DFT results

Q: What does DFT (LDA) give for trigonal ordered Hg0.5Zn0.5S (P3m1, trigonal) (remark: doubtful: it includes the strain energy of another functional's geometry)?
A: The formation energy is -0.5 eV per atom.

Q: What does DFT-PBEsol give for hexagonal dicalcium silicide (P63/mmc, hexagonal)?
A: The formation energy is -0.4 eV per atom.
In experiments on Ca2Si (Pnma), the formation enthalpy is -168 kJ/mol (powder, 298 K, Knudsen effusion mass spectrometry and microbalance).

Task: estimate the DFT-PBEsol result for tetragonal Nb8Ni2AlSi (P422, tetragonal).
Answer: formation energy -0.3 eV per atom

Task: estimate the SevenNet-l3i5 (machine-learned potential) result for SrPbTi2O6 (Pmn21).
Answer: formation energy -2.7 eV per atom

Q: What does DFT-PBEsol give for monoclinic TiGe3O8 (C2/m, monoclinic)?
A: The formation energy is -2.1 eV per atom.

Task: estimate the DFT-PBEsol result for PbSc2B2O7 (R32).
Answer: formation energy -2.7 eV per atom

Task: estimate the rev-vdW-DF2 result for SnWSe4 (P2/m).
Answer: formation energy -0.3 eV per atom

Task: estimate the DFT-PBE result for tetragonal Nb2RuFe (P4/mmm, tetragonal).
Answer: formation energy -0.2 eV per atom

Task: estimate the DFT-PBEsol result for WGeO4 (Cmmm).
Answer: formation energy -1.8 eV per atom

Q: What does DFT-PBE give for monoclinic TiNbNi2Si4 (P2/m, monoclinic)?
A: The formation energy is -0.5 eV per atom.

Q: What does SevenNet-0 (machine-learned potential) give for trigonal ordered NbSe1.5Te0.5 (P-3m1, trigonal) (P-3m1 ordered phase, 5% dissimilar pairs) (remark: doubtful: it includes the strain energy of another functional's geometry)?
A: The formation energy is -0.7 eV per atom.

Q: What does DFT-PBEsol give for cubic ordered Ba0.5Sr0.5RuO3 (Fm-3m, cubic)?
A: The formation energy is -1.8 eV per atom.

Task: estimate the MACE-MPA-0 (machine-learned potential) result for orthorhombic BaMgGa4 (Pmmm, orthorhombic).
Answer: formation energy -0.2 eV per atom

Q: What does SevenNet-l3i5 (machine-learned potential) give for monoclinic ordered GaP0.5As0.5 (Pm, monoclinic) (Pm ordered phase, 44% dissimilar pairs)?
A: The formation energy is -0.4 eV per atom.

Task: estimate the SevenNet-l3i5+D3(BJ) (machine-learned potential) result for rhombohedral ZnTlAlO4 (R3m, rhombohedral).
Answer: formation energy -1.7 eV per atom

Q: What does DFT-PBEsol give for β-manganese(IV) oxide (remark: not the ground state)?
A: The formation energy is -1.8 eV per atom.
In experiments on it, the formation enthalpy is -520 kJ/mol (pyrolusite, 298 K).

Q: What does PBEsol+D3 give for hexagonal Cu3Pb (P-6m2, hexagonal) (remark: doubtful: it includes the strain energy of another functional's geometry)?
A: The formation energy is 0.4 eV per atom.

Q: What does DFT-PBEsol give for trigonal ordered HgS0.5Te0.5 (P3m1, trigonal)?
A: The formation energy is -0.2 eV per atom.

Q: What does PBE+U give for rhombohedral MnCo3B4O12 (R-3, rhombohedral)?
A: The formation energy is -2.1 eV per atom.

Q: What does DFT-PBE give for Fe2Co2PtAu3 (P4mm)?
A: The formation energy is 0.0 eV per atom.

Task: estimate the DFT-r2SCAN result for a free-standing 2D crystal of HfSnS2Se2 (remark: doubtful: it includes the strain energy of another functional's geometry).
Answer: formation energy -1.0 eV per atom

Task: estimate the DFT-PBEsol result for rhombohedral FeCu (R-3m, rhombohedral).
Answer: formation energy 0.2 eV per atom
Measurements on FeCu (alloy, Fm-3m) find a formation enthalpy of 25.99 kJ/mol (DSC heat of decomposition into Fe and Cu).

Q: What does WC give for tetragonal Ba4PbHf5O15 (P4/mmm, tetragonal) (remark: doubtful: it includes the strain energy of another functional's geometry)?
A: The formation energy is -3.2 eV per atom.

Q: What does MACE-MPA-0+D3(BJ) (machine-learned potential) give for Ga3ScO6 (R32)?
A: The formation energy is -2.5 eV per atom.

Task: estimate the PBE+U result for orthorhombic GdSO4F (Pnma, orthorhombic).
Answer: formation energy -3.0 eV per atom

Q: What does PET-OMat-S (machine-learned potential) give for rhombohedral Ru2RhNiAl4 (R-3m, rhombohedral)?
A: The formation energy is -0.8 eV per atom.

Task: estimate the DFT-PBEsol result for a sheet of GeBi2Te4.
Answer: formation energy -0.1 eV per atom

Task: estimate the r²SCAN+D3(BJ) result for orthorhombic GaIn2Sb3 (Cmcm, orthorhombic) (remark: doubtful: it includes the strain energy of another functional's geometry).
Answer: formation energy 0.1 eV per atom

Q: What does MACE-MPA-0 (machine-learned potential) give for tetragonal RbLaSn2O6 (I-42m, tetragonal)?
A: The formation energy is -2.2 eV per atom.

Task: estimate the DFT-PBE result for Ca2LaTaO6 (I4/m).
Answer: formation energy -3.0 eV per atom

Q: What does MACE-MPA-0 (machine-learned potential) give for rhombohedral diantimony tritelluride (R-3m, rhombohedral) (remark: doubtful: it includes the strain energy of another functional's geometry)?
A: The formation energy is -0.1 eV per atom.
In experiments on it, the formation enthalpy is -13.9 kcal/mol (298 K, EMF).

Task: estimate the DFT-PBEsol result for SnGeSi2O8 (R3m) (remark: doubtful: it includes the strain energy of another functional's geometry).
Answer: formation energy -2.0 eV per atom